Simulation summary

compound	space group	system	functional	remark	result	lab value
tetragonal HfTiZr2O8	P-42m	-	PBEsol0	-	calculated band-gap energy 5.71 eV	-
fluorite-type Al2Cu	Fm-3m	(110) surface plane, 8.1 Å thin film	DFT-PBEsol	-	mean distance to the closest neighbouring atom 2.485 Å; slab thickness d between the centres of the outermost atoms 6.150 Å; shortest interatomic distance 2.479 Å	-
ZnSe	-	(110) film, about 10 Å thick, with S for the outermost Se	DFT-PBEsol	-	VBM depth below vacuum 5.75 eV	-
monoclinic WMoTe4	C2/m	-	DFT (r2SCAN)	doubtful: it includes the strain energy of another functional's geometry	formation energy -0.21 eV per atom	-
BaTiO3	Pm	neutral Ba vacancy, 30-atom cell	DFT (r2SCAN)	doubtful	net spin magnetization integrated over the cell 2 μB	-
bcc Nb	-	point defect Zr_Nb, 1-in-32 replacement	DFT (LDA)	-	substitutional energy 0.30 eV	-
ferroelectric NaNO2	-	-	hybrid DFT (HSE06)	-	calculated band-gap energy 4.44 eV	optical gap 3.14 eV (293.15 K, optical absorption edge)
monoclinic Hf5C2N3	C2/m	point defect O_N (site 2 of 2), 1-in-9 replacement	DFT-PBEsol	-	DOS within ~0.4 eV of E_F 0.238 states/eV per atom	-
rhombohedral VTiCN	R3m	-	DFT-PBEsol	-	DOS within ~0.4 eV of E_F 0.422 states/eV per atom	-
tetragonal CoPtAl2	P4/mmm	(110) surface plane, 8.5 Å thin film	DFT-PBE	-	work function Φ 4.86 eV	-
orthorhombic CuGaS2	Pmn2_1	(100) surface plane, 5.7 Å thin film	PW91	-	VBM depth below vacuum 5.43 eV	-
orthorhombic W3Mo2	Fmmm	-	PET-OMAD-S (machine-learned potential)	-	volume 15.6 A^3/atom	-
trigonal GeSi4C4Sn	P3m1	point defect V_C^0 (site 1 of 4), 30-atom supercell, elemental reference states	DFT (r2SCAN)	doubtful: a reported test of magnetic order or of stability may not show what is said of it	formation energy -1.33 eV	-
monoclinic HfZr2TiSe8	P2/m	nanosheet, 1L nanosheet	r²SCAN+rVV10	-	conduction band minimum below the vacuum level 5.36 eV	-
β-InSe	P63/mmc	neutral In vacancy, 32-atom cell, In-rich	DFT-PBE	doubtful: it includes the strain energy of another functional's geometry	formation energy 2.24 eV	-
hexagonal ReFe3	P6_3/mmc	(10-10) surface plane, 8.7 Å thin film	DFT (r2SCAN)	doubtful	surface energy σ 3.66 J/m²	-
WCrS2Se2	P3m1	neutral W-on-Cr antisite, 24-atom cell, from the pure elements	PBE+D3(BJ)	-	formation energy -0.28 eV	-
hexagonal BeF2	P6_222	-	DFT-PBEsol	-	volume 12.3 A^3/atom	volume 12.43 Å³/atom (diffraction)
TiGeSb	-	(100) film, about 7 Å thick, with Lu for the outermost Sb	DFT-PBE	-	net magnetic moment μ 0.13 μB per atom	-
tetragonal MoGaAs	I4mm	-	DFT-PBEsol	-	DOS within ~0.2 eV of E_F 0.223 states/eV per atom; ⟨v_F⟩ 3.615 10⁵ m/s	-
monoclinic GaAl2As2Sb	Cm	-	DFT-PBE	-	longitudinal wave velocity of the polycrystalline aggregate 4.993 km s⁻¹; shear sound speed (polycrystalline) 2.885 km s⁻¹; θ_D from the mean sound velocity 323.0 K	-
WB	C2/c	-	DFT (r2SCAN)	-	a-axis lattice constant 4.425 Å; lattice constant b 4.425 Å; c lattice constant 8.731 Å	-
rhombohedral PtNiCuAl3	R3m	point defect Ge_Ni, 1-in-4 replacement	r²SCAN+rVV10	-	substitutional energy -0.84 eV	-
bcc Fe	Im-3m	(111) surface, 12.2 Å film	DFT-PBE	-	surface energy σ 2.76 J/m²	Fe (δ, Im-3m): mean surface energy 2.08 J/m² (at the melting point)